Calculated properties

Calculations on InBi (space group P42/mnm) (on the lattice of InSb) with GGA-PBEsol yield a mean distance to the nearest neighbour of 2.808 Å and a mean distance from the Bi site to its 4 nearest neighbours of 2.833 Å.
With revTPSS, we obtain for ZnAl2Te4 (space group P-42m) (remark: doubtful: it includes the strain energy of another functional's geometry) a formation energy of -0.41 eV/atom.
Calculations on Cd2La2CuAgP4 (space group Cm) with r²SCAN (remark: without LO-TO splitting) yield a highest zone-center phonon of 308 cm-1.
Calculations on Hg2Zn3SSe4 (space group R3m) (+3.6% biaxial strain in the (11-20) plane, other dimensions held) with GGA-PBEsol (remark: without LO-TO splitting) yield a highest zone-center phonon of 273 cm-1.
Calculations on Sr4OSe3 (space group R-3m, #166) with r2SCAN+D3(BJ) (remark: without LO-TO splitting) yield a highest zone-center phonon of 312 cm-1.
With SCAN, we obtain for ZrNb5 (space group Cmmm) a density of states within about 0.2 eV of the Fermi level of 1.511 states/eV per atom.
With PET-OMat-S (machine-learned potential), we obtain for delta-AuSn (space group P63/mmc) (-1.2% biaxial strain in the (0001) plane) a volume of 23.5 Å³/atom. Measurements on unstrained AuSn (P63/mmc) find a volume of 22.35 Å³/atom (diffraction).
Calculations on CuGeP2 (space group I-42d, #122) (+2% biaxial strain in the (001) plane) with HSE yield a lowest optical phonon at the zone centre (negative if imaginary) of 99.83 cm⁻¹.
Calculations on BaNb2O6 (space group C2/m) with rev-vdW-DF2 (remark: doubtful) yield a hole mass (harmonic mean over directions) of 1.365 m_e.
Calculations on ordered W0.25Mo0.75N (space group Pmm2, #25) with DFT-LDA (remark: doubtful: it includes the strain energy of another functional's geometry) yield a formation energy of -0.91 eV/atom.
Calculations on Rb3TaSe2Po2 (space group Fmm2, #42) with PET-MAD-S 1.6 (machine-learned potential) yield a formation energy of -1.05 eV/atom.
Calculations on La2Ni3Si (space group P-6m2, #187) with SevenNet-l3i5 (machine-learned potential) (remark: without LO-TO splitting) yield a highest zone-center phonon of 296 cm-1.
With GGA-PBEsol, we obtain for Ga2AlB2P5 (space group Cm, #8) a lattice constant a of 18.89 Å, a lattice constant b of 3.550 Å, a lattice constant c of 5.058 Å, a density of 3.483 g/cm³, a mean distance to the nearest neighbour of 2.111 Å and a β of the conventional cell of 105.4 °.
With GGA-PBEsol, we obtain for Cs2CoS2F (space group P-3m1, #164) (+1.5% uniaxial strain along [0001]) a computed band gap of 0.83 eV.
Calculations on YSc2AlN4 (space group R-3m, #166) (-0.8% biaxial strain in the (10-10) plane) with r²SCAN (remark: without LO-TO splitting) yield a highest zone-center phonon of 694 cm-1.
Calculations on TiO2 (titanium dioxide) (space group Pmmn, #59) with r²SCAN yield a volume of 11.4 Å³/atom. In the lab, TiO2 (P42/mnm) shows a volume of 10.40 Å³/atom (diffraction).
With r²SCAN, we obtain for CsAgBr2 (space group P4/nmm, #129) a lowest optical phonon at the zone centre (negative if imaginary) of 24.39 cm⁻¹, a mean electronic relative permittivity of 3.264, a long-wavelength refractive index (mean over directions) of 1.806 and a birefringence (extraordinary less ordinary index) of -0.051.
Calculations on LiAuH2 (space group R-3m, #166) with HSE yield a computed band gap of 1.00 eV.
With GGA-PBEsol, we obtain for V3Mo5 (space group P4/mmm, #123) an elastic constant C33 of 456.6 GPa, an elastic constant C44 of 78.69 GPa, a Poisson's ratio (Hill average) of 0.320, a longitudinal speed of sound in a polycrystal of 6.549 km/s, a transverse speed of sound in a polycrystal of 3.370 km/s and an elastic Debye temperature of 462.4 K.
With DFT-LDA, we obtain for ZrS3 (space group P21/m) (+1% uniaxial strain along [100]) a lowest optical phonon at the zone centre (negative if imaginary) of 78.11 cm⁻¹.
Calculations on SrGeSO6 (space group P312, #149) with GGA-PBEsol yield a formation energy of -1.80 eV/atom.
Calculations on Pb2Zn5S5Te2 (space group R3m, #160) with HSE yield a volume of 26.4 Å³/atom.
Calculations on ordered Ta2.5Nb0.5Ru (space group I4/mmm, #139) with GGA-PBEsol yield a formation energy of -0.26 eV/atom.
Calculations on 3R-tungsten disulfide (space group R3m, #160) (at 1.5 GPa) with rev-vdW-DF2 yield a volume of 17.4 Å³/atom. As measured, WS2 (R3m) at ambient pressure has a volume of 17.74 Å³/atom (diffraction).
Calculations on KB2BiO6 (space group R-3) with GGA-PBEsol yield an elastic constant C33 of 52.39 GPa, an elastic constant C44 of 18.64 GPa, a Poisson's ratio (Hill average) of 0.265, a longitudinal speed of sound in a polycrystal of 4.469 km/s, a transverse speed of sound in a polycrystal of 2.526 km/s and an elastic Debye temperature of 351.1 K.
Calculations on Ag3PdNi (space group P2/m, #10) (at 16 GPa) with HSE (remark: doubtful) yield a volume of 14.4 Å³/atom.
Calculations on KBeBr3 (space group Cmc21, #36) with HSE yield a highest zone-centre vibration of the computed cell of 542.0 cm⁻¹.
Calculations on Fr5CuO2Te (space group P4/mmm, #123) (-3% biaxial strain in the (110) plane, other dimensions held) with PET-MAD-S 1.6 (machine-learned potential) (remark: without LO-TO splitting) yield a highest zone-center phonon of 670 cm-1.
With GGA-PBEsol, we obtain for AlB2-type zirconium diboride (remark: without LO-TO splitting) a highest zone-center phonon of 783 cm-1.
Calculations on YGaAl2N4 (space group Pmm2) (+3.6% uniaxial strain along [010]) with r2SCAN+D3(BJ)-ATM yield a lowest optical phonon at the zone centre (negative if imaginary) of 139.7 cm⁻¹, a mean electronic relative permittivity of 5.449 and a long-wavelength refractive index (mean over directions) of 2.334.
With MACE-MPA-0 (machine-learned potential), we obtain for TaNiCo4 (space group F-43m) a lowest optical phonon at the zone centre (negative if imaginary) of 83.75 cm⁻¹.
Calculations on SrCaRh2Sn2 (space group Imma, #74) with AM05 yield a computed band gap of 0.00 eV.